First-principles data

LDA run on ZrTi₂Ni₂Si₃ in Pm finished: mean density of states in a window of roughly ±0.2 eV centred on EF = 0.991 states/eV per atom
PBEsol run on hcp rhenium in P6₃/mmc, +1.6% [1-100] uniaxial strain finished: average volume per atom = 15 A^3/atom [measured: unstrained Re (P63/mmc): volume = 14.71 Å³/atom (diffraction)]
GFN1-xTB (tight binding) run on SiGe in Pmma, -1% (100) biaxial strain finished: minimum optical phonon frequency ω_min at the Γ point (imaginary modes negative) = 77.63 1/cm
PBE+U run on Ba3RuCrO7 in I4mm finished: net magnetic moment μ = 0.0 Bohr magnetons per atom
rev-vdW-DF2 run on Ga2InB3P6 in P3m1 finished: lattice parameter a = 3.330 angstrom, lattice parameter c = 20.91 angstrom, D_calc = 3.907 g/cm³, average nearest-neighbor distance = 2.196 angstrom
PBEsol run on L10 FePt in P4/mmm finished: net magnetic moment μ = 1.6 Bohr magnetons per atom [measured: net moment = 1.7 μB/atom]
AM05 run on Mn₂SeTe in P-6m2, -2.4% [0001] uniaxial strain (remark: doubtful) finished: mean density of states in a window of roughly ±0.2 eV centred on EF = 0.282 states/eV per atom
PBE+D3(BJ) run on Ti₂CO₂ in I-4m2, +2.4% (110) biaxial strain, out-of-plane dimension fixed finished: strain energy per atom = 5.928 meV per atom, average of the two in-plane principal stresses (tension taken as positive) = 3.272 GPa
GFN1-xTB (tight binding) run on In₂PAs in Pmn2₁, +0.5% [100] uniaxial strain finished: average volume per atom = 27 A^3/atom
PBEsol run on KBaFe₄As₄ in C2/m, +1.5% (100) biaxial strain finished: calculated bandgap = 0.0 eV
MACE-MPA-0 (machine-learned potential) run on Ni4InGa in P-6m2 (remark: without LO-TO splitting) finished: ω_max(Γ) = 267 1/cm
SevenNet-l3i5 (machine-learned potential) run on SnSiO₄ in C222₁, +0.8% [100] uniaxial strain finished: average volume per atom = 18 A^3/atom
EAM (force field) run on β-titanium, at p = 5 GPa finished: average volume per atom = 16 A^3/atom [measured: Ti (Im-3m) at ambient pressure: volume = 17.68 Å³/atom (298 K, diffraction)]
PBE run on HfC2 in P6/mmm finished: D_calc = 11.62 g/cm³, average nearest-neighbor distance = 2.061 angstrom, lattice parameter a = 3.226 angstrom, lattice parameter c = 3.212 angstrom, ⟨d⟩ from the C site to its 3 NNs = 1.862 angstrom
WC run on Sn₃SeTe₂ in P-3m1, -0.75% (0001) biaxial strain finished: average volume per atom = 29 A^3/atom
GFN1-xTB (tight binding) run on Zr₂Pt₃S₂Se₈ in P-3m1, +2.4% [11-20] uniaxial strain (remark: doubtful: it relaxed to a cell whose proportions differ from the given one's by over 8%) finished: mean density of states in a window of roughly ±0.4 eV centred on EF = 0.608 states/eV per atom, strain energy per atom = 1.183 meV per atom, uniaxial normal stress (compression negative) = 1.598 GPa
PBEsol run on Fe3SO6 in R3 finished: mean density of states in a window of roughly ±0.2 eV centred on EF = 0.713 states/eV per atom, spin polarisation in the vicinity of the Fermi level = -82.21 %, maximum local spin moment = 3.605 Bohr magnetons
PBE run on H₄CoO₂BrCl in Cm, ↑↓↑↓ spin stacking of (001) planes finished: calculated bandgap = 0.7 eV
PET-OMat-S (machine-learned potential) run on Pt₄SiGe₃ in Pm finished: E_f = -0.3 eV atom⁻¹
SevenNet-0+D3(BJ) (machine-learned potential) run on CdHg₄Te₅ in I-4m2 finished: C44 = 10.79 GPa, Poisson's ratio νH in the Hill approximation = 0.415, longitudinal sound velocity vl (polycrystalline) = 2.594 km s⁻¹, polycrystalline transverse sound velocity = 0.988 km s⁻¹, θD from elastic constants = 101.8 K
SevenNet-l3i5 (machine-learned potential) run on Cs₂PbMgBr₆ in Pmm2 finished: minimum optical phonon frequency ω_min at the Γ point (imaginary modes negative) = -106.5 1/cm
PBE+U run on K3Na11Co2O9 in P3 finished: maximum local spin moment = 2.650 Bohr magnetons
MACE-MPA-0 (machine-learned potential) run on SnSi₇ in P2₁/m, +1.6% [001] uniaxial strain finished: strain energy per atom = 2.121 meV per atom, uniaxial normal stress (compression negative) = 1.925 GPa
RPBE run on Tl2SnCl6 in Fm-3m, at 1 GPa finished: electron band mass = 0.41 m_0
PBEsol run on La₄AgAuCu₂Se₈ in P2, +1.5% [010] uniaxial strain finished: largest Cu–ligand distance in the first coordination shell = 2.420 angstrom, mean transverse normal strain = -0.520 %
LDA run on cubic niobium mononitride finished: average volume per atom = 10 A^3/atom [measured: volume = 10.52 Å³/atom (diffraction)]
PBEsol run on Lu4S5O in Cm finished: electron band mass = 0.45 m_0
r2SCAN run on zinc germanium diarsenide (ZnGeAs₂) in R3m, under +5.4% shear between [1-100] and [0001] finished: strain energy per atom = 6.555 meV per atom, shear component of the stress tensor = 1.643 GPa
CHGNet 0.3.0 (machine-learned potential) run on AlGaV₂Se₈ in C2, -0.75% (001) biaxial strain finished: strain energy per atom = 0.154 meV per atom, average of the two in-plane principal stresses (tension taken as positive) = -0.121 GPa
PBE run on In₂AlGaSe₆ in Cm finished: hole eff. mass (directional harmonic avg.) = 0.812 m_0
PBEsol run on Ta₂NS in Amm2 finished: mean density of states in a window of roughly ±0.4 eV centred on EF = 0.436 states/eV per atom
r2SCAN run on LiAsSe2 in C2/m, started as C2/m (remark: doubtful: it includes the strain energy of another functional's geometry) finished: E_f = -0.6 eV atom⁻¹